r2SCAN meta-GGA run on antifluorite K₂OsBr₆, S replacing Br (S(Br)), dopant: S, 16.7% finished: density of states within about 0.4 eV of the Fermi energy = 0.446 states/eV per atom
DFT-LDA run on Y₄AgZn (space group P4/mmm, #123) finished: density of states within about 0.4 eV of the Fermi energy = 1.260 states/eV per atom
HSE06 hybrid DFT run on RhCu2Al4 (space group Cmmm), Fe substituting for Cu, 1 in 8 finished: density of states within about 0.4 eV of the Fermi energy = 0.218 states/eV per atom, spin polarisation near the Fermi level = -1.58 %
r2SCAN-L run on Ga₃Al₄N₃As₄ (space group Imm2, #44) finished: density of states within about 0.4 eV of the Fermi energy = 0.113 states/eV per atom
r2SCAN meta-GGA run on Fe₉ReGe₈ (space group Cm, #8), intermediate pair configuration finished: density of states within about 0.4 eV of the Fermi energy = 0.575 states/eV per atom, spin polarisation near the Fermi level = -8.84 %, total magnetization of the cell = 38.69 μ_B, largest single-site spin moment (m_max) = 2.403 μ_B, pair binding energy (negative = bound) = 0.142 eV
DFT (PBEsol) run on Fe₇Ni (space group P4/mmm, #123), Ru replacing Fe (Ru(Fe)) (site 2 of 3), substituted fraction x = 1/28 (remark: doubtful) finished: density of states within about 0.4 eV of the Fermi energy = 1.342 states/eV per atom, spin polarisation near the Fermi level = 7.68 %, total magnetization of the cell = 26.91 μ_B, largest single-site spin moment (m_max) = 1.882 μ_B
DFT (PBEsol) run on Pd₃Ag₂Sn (space group P2/m, #10), In replacing Pd (In(Pd)) (next to 6 Ag, 4 Pd and 2 Sn), substituted fraction x = 1/12 finished: density of states within about 0.4 eV of the Fermi energy = 0.359 states/eV per atom
HSE06 hybrid DFT run on Ta5Mo4 (space group P-3m1) finished: density of states within about 0.4 eV of the Fermi energy = 0.664 states/eV per atom
r2SCAN meta-GGA run on MAX-phase Ti₂GaC, Sn replacing Ga (Sn(Ga)), substituted fraction x = 1/8 finished: density of states within about 0.4 eV of the Fermi energy = 0.337 states/eV per atom
HSE06 hybrid DFT run on HfRu₂Ge (space group Fm3̄m, #225), Pb replacing Ge (Pb(Ge)), substituted fraction x = 1/8 finished: density of states within about 0.4 eV of the Fermi energy = 0.064 states/eV per atom
GAM run on Y2PtSi (space group Amm2), neutral Si vacancy, 24-atom cell finished: density of states within about 0.4 eV of the Fermi energy = 0.731 states/eV per atom
r2SCAN meta-GGA run on MnO₂ (space group Pnnm, #58) finished: density of states within about 0.4 eV of the Fermi energy = 0.050 states/eV per atom, largest single-site spin moment (m_max) = 2.676 μ_B [observed: MnO2 (rutile, P42/mnm): ordered moment = 2.34 μB (for Mn, neutron scattering)]
HSE06 hybrid DFT run on Hf₆ZrN₇ (space group C2/m, #12), C replacing N (C(N)) (site 3 of 4), substituted fraction x = 1/21 finished: density of states within about 0.4 eV of the Fermi energy = 0.254 states/eV per atom
HSE06 hybrid DFT run on Hf2AuN (space group P63/mmc), In substituting for Au, 1 in 8 finished: density of states within about 0.4 eV of the Fermi energy = 0.288 states/eV per atom
r2SCAN meta-GGA run on Ru₃Co (space group P6̄m2, #187), neutral interstitial C atom (Cᵢ), 36-atom supercell finished: density of states within about 0.4 eV of the Fermi energy = 0.840 states/eV per atom, spin polarisation near the Fermi level = -10.70 %, largest single-site spin moment (m_max) = 1.857 μ_B
HSE06 hybrid DFT run on WSnS4, Al substituting for Sn in a sheet, 1 in 6 (remark: doubtful: the cells may differ in a second way, such as a distortion that only some of them made, so their differences needn't come from the stated change) finished: density of states within about 0.4 eV of the Fermi energy = 0.287 states/eV per atom